First-principles data

With DFT-HSE06, we obtain for Ga3 La1 Ni1 (I4mm, #107) a N(E) within ~0.2 eV of E_F of 0.364 states/eV per atom. Calculations on B3Al2N3P2 (R3m) with DFT-r2SCAN yield a lowest zone-center optical phonon frequency (negative if imaginary) of 70.41 1/cm. Calculations on Cu2 Pd1 Zn4 (I4/mmm, #139) with WC+SOC yield a N(E) within ~0.2 eV of E_F of 0.259 states/eV per atom. Calculations on ramsdellite-type TiO2 (biaxially strained by -1.2% in the (100) plane) with DFT-r2SCAN (remark: without LO-TO splitting) yield a highest-frequency Γ mode without LO–TO splitting of 874 1/cm. As measured, unstrained TiO2 (rutile, P42/mnm) has a highest zone-centre phonon of 826 cm⁻¹ (Raman). With PBEsol+DMFT, we obtain for Na2PdS2 (Immm) a max. long-lived d moment (PM state) of 0.000 μ_B and a largest equal-time local magnetic moment of any d shell of 0.788 μ_B. Calculations on Al1 Cu2 Sr1 (C2/m, #12) with DFT-r2SCAN (remark: doubtful: the k-mesh, or the interpolation on it, may be too coarse) yield a N(E) within ~0.4 eV of E_F of 0.502 states/eV per atom. With EAM (force field), we obtain for Mo1 Ta5 (P4/mmm, #123) (remark: without LO-TO splitting) a highest-frequency Γ mode without LO–TO splitting of 180 1/cm. Calculations on ordered SnZn2Se0.5Te2.5 (P3m1, #156) with DFT-PBEsol (remark: without LO-TO splitting) yield a highest-frequency Γ mode without LO–TO splitting of 158 1/cm. With DFT-r2SCAN, we obtain for Cr1 Mn2 Mo3 V6 (Cmmm, #65) a mean atomic volume of 13.1 Å³ per atom. With WC, we obtain for O4 Pt1 Ru1 (Cmmm, #65) a mean atomic volume of 10.6 Å³ per atom. With GW (G0W0 from r²SCAN), we obtain for Cs1 H1 Sn1 (Ama2, #40) (sheared by +2.25% between the [010] and [100] axes) a calculated band gap E_g of 1.47 eV. Calculations on Al1 Pd2 Ta1 (P4/mmm, #123) (biaxially strained by -1% in the (001) plane) with DFT-HSE06 yield a lowest zone-center optical phonon frequency (negative if imaginary) of 116.2 1/cm. Calculations on Al2 O6 Sr3 (I4/mmm, #139) (biaxially strained by +1.6% in the (001) plane) with DFT-r2SCAN (remark: without LO-TO splitting) yield a highest-frequency Γ mode without LO–TO splitting of 753 1/cm. With BEEF-vdW, we obtain for Ru4NiPdAl4 (Amm2) (remark: doubtful: the cell and its end members may not have kept one structure) an enthalpy of mixing ΔH_mix from the I4mm end members Ru2NiAl2 and Ru2PdAl2 of 18.60 meV/atom. Calculations on BaInAl2Ge (Imm2) with DFT-PBEsol yield a mean atomic volume of 24.2 Å³ per atom. With PET-OMat-S (machine-learned potential), we obtain for Ir3Ga2B (Pmm2) a G_H of 82.97 GPa, a Hill Young's modulus E_H of 221.6 GPa, a ν_VRH of 0.336, a v_L (polycrystal) of 4.751 km s⁻¹, an aggregate shear-wave velocity V_S of 2.363 km s⁻¹ and a Θ_D (elastic) of 331.2 K.